DFT results

cubic perovskite BaNbO₃ [#221]
functional: PET-OMAD-S (machine-learned potential)
cell volume per atom: 13.6 Å³/atom
expt.: volume = 13.18 Å³/atom (diffraction)

LaNd₂SnO [#123]
functional: PBEsol
cell volume per atom: 23.6 Å³/atom

PtNiCu2Al6 [P3m1]
functional: PBEsol
cell volume per atom: 14.7 Å³/atom

UCu₂Ge₂ [#129]
functional: PET-OMat-S (machine-learned potential)
cell volume per atom: 17.0 Å³/atom

Ta₆V₂Au [#71]
functional: PET-OMAD-S (machine-learned potential)
cell volume per atom: 16.6 Å³/atom

TaW₂Al₅ [#123]
functional: optB88-vdW
cell volume per atom: 15.7 Å³/atom

HfScLiCuSn₄ [#25]
functional: r2SCAN
cell volume per atom: 20.4 Å³/atom

Pb4SSeTe2 [Imm2]
functional: HSE06
cell volume per atom: 31.6 Å³/atom

WNi₂ [#12]
functional: HISS
cell volume per atom: 12.0 Å³/atom

Nb₂MoIr₃Co₆ [#47]
functional: r2SCAN
remark: doubtful
cell volume per atom: 12.9 Å³/atom

Mo₃Co₃Al₂ [#155]
functional: MACE-MPA-0 (machine-learned potential)
cell volume per atom: 13.3 Å³/atom

B₁₃P₂ [#166]
functional: r2SCAN
cell volume per atom: 9.0 Å³/atom